At the G0W0@r2SCAN (with r2SCAN's spin-orbit coupling added) level, LiGaPo2 (space group I-42d) shows a calculated min. direct gap (G0W0, incl. SOC) of 0.88 eV and a calculated offset of the smallest direct gap above the band gap in G0W0 with SOC of 0.00 eV.
At the r2SCAN level, Ti13Co8Al9 (space group R3m) shows a shear modulus of 102 GPa and a Young's modulus of 251 GPa.
According to r2SCAN+U, Ca₈La₈Co₇Nb₈VO₄₈ (space group P1) has a bulk modulus B of 159 GPa.
According to r2SCAN, Hf₂Zr₂Al₃ (space group P6/mmm) has a shear modulus of 96 GPa and a Young's modulus of 227 GPa.
According to r2SCANh, Mg7Zn16BiAs16 (space group C2/m) has a magnetic moment per atom of 0.00 Bohr magnetons per atom.
According to G0W0@HSE06 (with r2SCAN's spin-orbit coupling added), ZnIn₂SnO₆ (space group R3) (start: HSE06) has a lowest direct HSE06+G0W0 bandgap with SOC of 3.75 eV and an excess of the smallest direct quasiparticle bandgap over the fundamental one in one-shot GW from HSE06, with spin–orbit interaction of 0.03 eV.
At the r2SCAN+rVV10 level, CaCoOSe (11-20) (space group P6₃mc) shows a surface energy γ of 0.96 J m⁻².
Experimentally, Ni2GaO2(BO3) (Pbam) has a volume of 9.27 Å³/atom (diffraction). At the r2SCAN+U level, Ni2GaO2(BO3) (space group Pbam) shows a cell volume per atom of 9.4 Å3/atom.
According to r2SCAN, Ag₂HfS₃ (space group Cmce) has a ΔE_f of -0.96 eV/atom.
Experiment gives LaAs (Fm-3m) a cohesive energy of 1039 kJ/mol (heats of formation). At the r2SCAN level, NaCl-type lanthanum monoarsenide shows a crystal density of 5.96 g/cm^3 and a crystal binding energy relative to isolated atoms of 5.24 eV/atom.
At the r2SCAN level, MgTi4N2 (space group Cmcm) shows a ΔE_f of -1.02 eV/atom.
At the r2SCAN level, CoSi₃₁B₁₆P₁₆ (space group C2) shows a ΔE_f of -0.17 eV/atom.
According to r2SCAN, Th₃Au₄Si₄ (space group Immm) has a crystal density of 11.60 g/cm^3, an energy above the lowest-energy combination of other phases of -27 meV atom⁻¹, a crystal binding energy relative to isolated atoms of 5.30 eV/atom and an electronic DOS g(E_F) of 0.34 per eV per atom.
At the r2SCAN level, Sc₅Rh₄Ag (space group P4/mmm) shows an RMS Fermi velocity v_F,rms of 5.51 10⁵ m/s, a Drude plasma frequency for E ∥ a of 4.09 eV, a b-axis plasma energy ħω_p of 4.09 eV and an ω_p,c of 4.32 eV.
At the r2SCAN+U level, Sr₁₆CoSc₇W₈O₄₈ (space group P1) shows a bulk modulus B of 159 GPa.
At the r2SCAN level, the (211) surface of L12 TiZn3 (space group Pm-3m) shows a WF of 3.98 eV.
Experimentally, PbIn2S4 (Pnma) has a volume of 22.13 Å³/atom (diffraction). According to r2SCAN+rVV10, PbIn2S4 (space group Pnma) has a cell volume per atom of 22.2 Å3/atom.
At the BEEF-vdW, on RPBE's structures level, Hf₃Zn₁₁ (010) (space group Cmmm) (slab: large) shows a ΔE_ads of H* (DFT, BEEF-vdW) of 0.27 eV, a ΔE_ads of N* (DFT, BEEF-vdW) of -0.30 eV and a ΔE_H* − ΔE_N* from BEEF-vdW of 0.58 eV.
At the r2SCAN level, Fe₃Pt₂ (105) (space group I4/mmm) shows a surface energy γ of 1.85 J m⁻².
According to r2SCAN, Cs₁₀BiAsS₈Cl₄ (100) (space group Imm2) has a surface energy γ of 0.22 J m⁻².
At the RPBE level, the (130) surface of Zr3GeN (space group Cmcm) shows a DFT-RPBE adsorption energy E_ads of H of -1.287 eV.
According to r2SCAN+rVV10, a neutral vacancy on the Zn sublattice (V_Zn) in Ba₂ZnAs₂ (space group Ibam) has a total magnetic moment difference (cell with one vacancy minus perfect cell) of 0.00 μB.
At the r2SCAN+rVV10 level, skutterudite rhodium triarsenide shows a magnetic moment per atom of 0.00 Bohr magnetons per atom.
According to r2SCAN+rVV10, Zr₅SiSb₂ (space group I4/mcm) has a crystal density of 7.26 g/cm^3, an energy above the lowest-energy combination of other phases of -17 meV atom⁻¹, a crystal binding energy relative to isolated atoms of 5.93 eV/atom and an electronic DOS g(E_F) of 0.58 per eV per atom.